Calculated properties

Cd3HgSe4 in R3m, rhombohedral, at the lattice parameters of Cd3HgS4 by DFT-r2SCAN (remark: without LO-TO splitting) => highest zone-center phonon 229 cm-1
Ba2ZrNbO6 in Fm-3m, cubic by optB88-vdW => formation energy -3.44 eV/atom
La2Co4Ge3As in Amm2 by DFT-HSE06 => calculated band gap 0.00 eV
Al3Rh2 in P-3m1, trigonal by PET-OMat-S (machine-learned potential) (remark: without LO-TO splitting) => highest zone-center phonon 336 cm-1
orthorhombic ruthenium diboride, [001], [100] shear strain component = +1.5% by PET-OMat-S (machine-learned potential) (remark: without LO-TO splitting) => highest zone-center phonon 802 cm-1
Ti3SO5 in P31m, trigonal by RPA@r2SCAN (remark: doubtful: the cell and its end members may not have kept one structure) => energy of mixing from TiS2 and TiO2 in the P-3m1 structure 23.07 meV/atom
KCd2InSe4 in I-42m, +3% biaxial strain in the (001) plane by DFT-r2SCAN => energy relative to the unstrained cell 2.669 meV/atom, mean in-plane stress, positive in tension 0.587 GPa
In4GaAs5 in Imm2, orthorhombic, at the lattice parameters of In4GaP5 by HISS => calculated smallest direct gap 1.473 eV [observed: In0.8Ga0.2As (alloy, zinc blende, F-43m): band gap = 0.55 eV (film, 77 K, photoluminescence)]
Ti3TaCN3 in P4/mmm by DFT-r2SCAN => density of states within about 0.2 eV of the Fermi level 0.380 states/eV per atom
orthorhombic tin monosulfide in Pnma, orthorhombic, uniaxially strained by -2.25% along [010], zero transverse strain by DFT-r2SCAN => energy relative to the unstrained cell 3.273 meV/atom, uniaxial stress, positive in tension -1.861 GPa
tetragonal zircon BiVO4 in I41/amd by PBE0 => calculated smallest direct gap 4.596 eV
AgPdSn in Amm2, orthorhombic by HISS => calculated band gap 0.00 eV
Lu3CoNi2 in P4/mmm, tetragonal by DFT-PBEsol => magnetic moment 0.06 μB/atom
Pt3TeSSe4 in Cm by rVV10 => calculated band gap 0.00 eV
Ti6BP2 in P-62m, hexagonal by DFT-PBEsol => resistivity at 300 K 23.2 μΩ cm
Ti3Ir2NiZnAl2 in Amm2, orthorhombic by HSE12s => volume 14.5 Å³/atom
NbGeAs in P4/nmm, tetragonal by DFT-PBEsol => formation energy -0.53 eV/atom
WCr2 in Fd-3m, cubic by DFT-r2SCAN => density 12.36 g/cm³, mean distance to the nearest neighbour 2.529 Å, lattice constant a 6.764 Å, mean distance from the W site to its 16 nearest neighbours 2.835 Å
RuCuZnSn in F-43m, cubic by DFT-r2SCAN => density of states within about 0.2 eV of the Fermi level 0.489 states/eV per atom, mean Fermi velocity 6.240 10⁵ m/s
silver tantalate (AgTaO3) in R-3c, rhombohedral by DFT-PBEsol => volume 12.0 Å³/atom [observed: AgTaO3 (R3c): volume = 12.10 Å³/atom (diffraction)]
MnRu3Sn8 in P422, tetragonal by mBEEF => magnetic moment 0.34 μB/atom
CaRhN in P4/mmm, tetragonal by r2SCAN+D3(BJ)-ATM+SOC => formation energy -0.75 eV/atom
PdZn5 in P-62m, hexagonal by DFT-r2SCAN => density of states within about 0.2 eV of the Fermi level 0.245 states/eV per atom, Drude plasma energy (mean over directions) 7.955 eV, Drude plasma energy (in the basal plane) 7.656 eV, Drude plasma energy (along c) 8.522 eV, resistivity times mean free path, ρλ (mean over directions) 9.198 10⁻¹⁶ Ω m², resistivity times mean free path, ρλ (in the basal plane) 9.696 10⁻¹⁶ Ω m²
InAl3Sb2As2 in Cm, monoclinic, -0.8% (010) biaxial strain by DFT-PBEsol => energy relative to the unstrained cell 1.151 meV/atom, mean in-plane stress, positive in tension -0.876 GPa